compound  symmetry  system  method  remark  result  experimental value
CdSSeSn  No. 187  -  PBEsol+U  -  volume 23.3 Å³ per atom  -
GeLaPRu2  No. 107  -  MS-PBEl  -  volume 17.7 Å³ per atom  -
InGaAl2Sb4  I-4  -  hybrid DFT (HSE06)  -  formation energy -0.26 eV per atom  -
h-BN  P63/mmc  +3.6% uniaxial strain along [1-100]  PBEsol on HSE06 bands+SOC  -  electron mobility at 300 K (mean over directions) 46.19 cm²/(V s); electron mobility at 300 K (along the stress) 113.8 cm²/(V s); electron mobility at 300 K (across the stress, on average) 12.38 cm²/(V s); hole mobility at 300 K (mean over directions) 116.0 cm²/(V s); hole mobility at 300 K (along the stress) 97.25 cm²/(V s); hole mobility at 300 K (across the stress, on average) 125.3 cm²/(V s)  unstrained BN (hexagonal (h-BN), P63/mmc): hole mobility = 20 cm²/(V s); unstrained BN (hexagonal, P63/mmc): electron mobility = 50 cm²/(V s)
Br6MgTh  No. 12  -  optB86b-vdW  -  calculated smallest direct gap 3.600 eV  -
CrIr6Mo2Zn3  No. 65  -  hybrid DFT (HSE06)  -  volume 13.9 Å³ per atom  -
Au3CsRb2Sb2  No. 166  -  hybrid DFT (HSE06)  doubtful: it includes the strain energy of another functional's geometry  formation energy -0.52 eV per atom  -
MgO2Zn  No. 141  -  DFT (PBEsol)  doubtful: two programs disagree under PBEsol  lattice thermal conductivity along the c axis at 300 K 13.18 W/(m K)  -
AlGa2PSb2  No. 156  biaxially strained by +1% in the (10-10) plane  vdW-DF3-opt2  -  density of states within about 0.2 eV of the Fermi level 0.048 states/eV per atom  -
Al4GaP3Se3  No. 25  -  DFT (PBEsol)  -  formation energy -0.65 eV per atom  -
Ba4MgZn3Ge4  I-42m  -  DFT (r2SCAN)  -  density 5.448 g/cm³; mean distance to the nearest neighbour 2.920 Å; lattice constant a 6.466 Å; lattice constant c 15.46 Å; mean distance from Mg to its 4 nearest neighbours 2.765 Å; mean distance from Zn to its 4 nearest neighbours 2.722 Å  -
yttrium oxide  No. 60  external pressure of 20 GPa  DFT (r2SCAN)  -  lattice constant a 8.007 Å; lattice constant b 5.576 Å; lattice constant c 5.695 Å; density 5.898 g/cm³; mean distance to the nearest neighbour 2.169 Å; shortest distance from Y to its first shell of neighbours 2.169 Å  Y2O3 (cubic, Ia-3) at ambient pressure: density = 5 g/cm³
SeTi2  No. 194  biaxially strained by -3.6% in the (0001) plane  DFT (PBEsol)  -  volume 16.1 Å³ per atom  unstrained SeTi2 (Pnnm): volume = 16.46 Å³/atom (diffraction)
AlClH  No. 139  in the InHCl lattice  DFT (r2SCAN)  -  calculated smallest direct gap 2.699 eV  -
Rb2TeF4Br2  I4/mmm  -  DFT (r2SCAN)  -  formation energy -2.17 eV per atom  -
MgSiP2  Pna21  -  PET-MAD-S 1.6 (machine-learned potential)  -  lowest optical phonon at the zone centre (negative if imaginary) 98.83 cm⁻¹  -